DFT results

[DFT (r2SCAN)] NdPd2Sn2 (space group I4/mmm), -3% uniaxial strain along [100] (remark: doubtful: the cells may be in different spin or electronic states, so their differences needn't come from the stated change): volume = 22.8 Å³/atom
[DFT (r2SCAN)] Al3Pd2RhY2La (space group Amm2, no. 38): volume = 20.4 Å³/atom
[PET-OMat-S (machine-learned potential)] NbRb3Se2Te2 (space group Fmm2, no. 42): volume = 42.1 Å³/atom
[hybrid DFT (HSE06)] B20 PtAl (space group P213): volume = 14.5 Å³/atom
[DFT-PBEsol] Ni2FeGe (space group Fm-3m, no. 225): volume = 11.5 Å³/atom
[DFT-PBEsol] Ni3NbGe2 (space group P6_3/mmc, no. 194): volume = 12.7 Å³/atom
[PET-MAD-S 1.6+D3(BJ) (machine-learned potential)] Nb2O5 (space group P-1) (remark: doubtful: a label or description may not fit the structure that was computed): volume = 13.5 Å³/atom; vs experiment: Nb2O5 (C2/c): volume = 11.91 Å³/atom (diffraction)
[hybrid DFT (HSE06)] Al2WTi2 (space group C2/m, no. 12), biaxially strained by +2.4% in the (001) plane: volume = 16.5 Å³/atom
[rev-vdW-DF2] AsSeCl (space group P2_1/m, no. 11): volume = 24.5 Å³/atom
[DFT-PBEsol] AlGaZn2La (space group Imm2, no. 44), biaxially strained by -0.5% in the (001) plane: volume = 19.1 Å³/atom
[hybrid DFT (HSE06)] Hf3PN (space group Cmcm): volume = 15.4 Å³/atom
[DFT-PBEsol] CoPd3Sn4 (space group P-3m1): volume = 18.9 Å³/atom
[DFT-PBEsol] GaRhSc (space group Pnma, no. 62): volume = 16.6 Å³/atom
[rVV10] C6H16Al2Cl4N2 (space group P-1, no. 2), -1% uniaxial deformation along [010]: volume = 11.0 Å³/atom
[DFT-PBEsol] Pd2Nb5 (space group I4/mmm, no. 139): volume = 16.7 Å³/atom
[DFT (r2SCAN)] CuCN2 (copper carbodiimide) (space group R-3m, no. 166): volume = 10.1 Å³/atom; vs experiment: CuCN2 (Cmcm): volume = 10.86 Å³/atom (diffraction)